NaCl-type ZnSe by rMS-RPBEl (remark: doubtful: it includes the strain energy of another functional's geometry) → formation energy from the elements -0.28 eV/atom [measured: ZnSe (F-43m): formation enthalpy = -160 kJ/mol, or -0.85 eV/atom (298 K, thermochemical tables)]
RbIrS₂ (space group P6₃/mmc) by HSE06 → formation energy from the elements -0.84 eV/atom
ZnCu₇ (space group Fm-3m) by SevenNet-0 (machine-learned potential) → formation energy from the elements -0.02 eV/atom
TiTcPdAl (space group F-43m) by vdW-DF2 → formation energy from the elements -0.63 eV/atom
Hf2IrPdSi2 (space group P21/c) by r2SCAN → formation energy from the elements -1.06 eV/atom
SrNbPO₂ (space group P4/mmm) by RPA@r2SCAN → formation energy from the elements -2.03 eV/atom
PtRh₃Al₄ (space group Im-3m) by LDA → formation energy from the elements -1.05 eV/atom
Pb₄S₃ (space group R-3m) by r2SCAN+SOC (remark: doubtful: it includes the strain energy of another functional's geometry) → formation energy from the elements -0.36 eV/atom